antiperovskite tetramanganese nitride by SevenNet-l3i5 (machine-learned potential) → mean atomic volume 10.5 Å^3/atom [experiment: volume 11.57 Å³/atom (diffraction)]
monoclinic Ag2CdSiSeTe3 (space group Cm, #8), Cm ordering, 50% unlike pairs by DFT-LDA (remark: doubtful: the gap is so narrow that the bands may be crossed or inverted) → computed VBM–CBM gap 0.14 eV
YAs (space group Pm-3m), on the lattice of YSb by r²SCAN → density of states N(E) averaged over approximately E_F ± 0.2 eV 0.361 states/eV per atom
monoclinic Rb2SrSn2Se4 (space group C2/m, #12) by HSE → E_f -1.15 eV per atom